Simulation summary

chalcopyrite CdSnP<sub>2</sub> | HSE06+D3 | theoretical electronic band gap: 1.37 eV [expt.: band gap = 1.16 eV (300 K, reflectance spectra)]
rhombohedral K<sub>4</sub>TiOS<sub>3</sub> (space group R3m) | HSE06 hybrid DFT | theoretical electronic band gap: 3.48 eV
defect chalcopyrite ZnGa<sub>2</sub>S<sub>4</sub> | at 0 K, r2SCAN+rVV10 | largest clamped electro-optic coefficient: 2.77 pm/V | clamped Pockels figure of merit n³r maximised over direction: 36.4 pm/V | largest clamped electro-optic figure of merit n³r/ε with ε along the field: 4.27 pm/V
cubic Sr<sub>2</sub>PdTl (space group Fm-3m) | r2SCAN meta-GGA | net spin moment: 0.00 μB/atom
TlBaScBr6 (space group P21) | r2SCAN+rVV10 | heat of formation: -1.95 eV/atom
tetragonal AgAlS<sub>2</sub> (space group P-4m2) | r2SCAN+rVV10 | electron effective mass: 0.25 m_0
monoclinic ScGaO<sub>2</sub>(OH)<sub>2</sub> (space group Pm) | r2SCAN+rVV10 | crystallographic density D<sub>x</sub>: 3.91 g/cc | atomization energy per atom: 5.16 eV/atom
hexagonal K<sub>5</sub>AuP<sub>2</sub> (space group P6<sub>3</sub>/mmc) | r2SCAN+rVV10 | crystallographic density D<sub>x</sub>: 2.98 g/cc | energy relative to competing phases: -20 meV/atom | atomization energy per atom: 2.43 eV/atom
triclinic RuSi<sub>4</sub>P<sub>4</sub> (space group P1) | r2SCAN+rVV10 | heat of formation: -0.42 eV/atom
rhombohedral Rb<sub>3</sub>Co<sub>2</sub>H<sub>9</sub> (space group R3m) | HSE06 hybrid DFT | theoretical electronic band gap: 3.96 eV
LaTaO4 (space group Cmc21) | r2SCAN meta-GGA | r2SCAN-calculated ε<sub>inf</sub>: 4.69 [expt.: LaTaO4 (monoclinic P21/c): electronic permittivity = 4.63 (ceramic, 300 K, infrared reflectivity fit)]
monoclinic ZnAlSbSe (space group Cc) | HSE06 hybrid DFT | theoretical direct gap E<sub>g</sub>^dir: 1.93 eV | crystallographic density D<sub>x</sub>: 4.65 g/cc | energy relative to competing phases: 46 meV/atom
hexagonal Pd<sub>2</sub>SnPo (space group P-6m2) | GGA-PBE | mean atomic volume: 22.5 Å³/atom
trigonal Pd<sub>3</sub>C<sub>2</sub>O<sub>2</sub> (space group P-31m) | r2SCAN+rVV10 | net spin moment: 0.00 μB/atom
orthorhombic BaGa<sub>2</sub>Te<sub>4</sub> (space group Cccm) | r2SCAN+rVV10 | conduction-band density of states effective mass: 0.25 m_0 | minimum directional electron effective mass: 0.25 m_0 | m*<sub>e</sub> along the heaviest axis: 0.26 m_0 | splitting between the lowest and next conduction bands at the conduction band minimum: 1.57 eV | hole density-of-states effective mass: 2.18 m_0 | hole effective mass in the lightest direction: 0.67 m_0
orthorhombic SrB<sub>2</sub>Se<sub>4</sub> (space group Cccm), temperature: 300, grain: 50 | Boltzmann equation in PET-MAD, on a structure that the potential relaxed and DFT didn't | relative coherence contribution to the lattice thermal conductivity at 300 K (BTE, machine-learned potential): 4 % | 4-phonon scattering normalised by total scattering for heat-transporting modes at 300 K (phonon Boltzmann equation, MLFF): 6 % | MLIP-BTE mean free path Λ<sub>50</sub> at 50% thermal conductivity accumulation at 300 K: 20.7 nm | orientationally averaged lattice thermal conductivity κ<sub>lat</sub> with grain-boundary scattering (d = 50 nm, T = 300 K, ML potential, BTE): 2.64 W/mK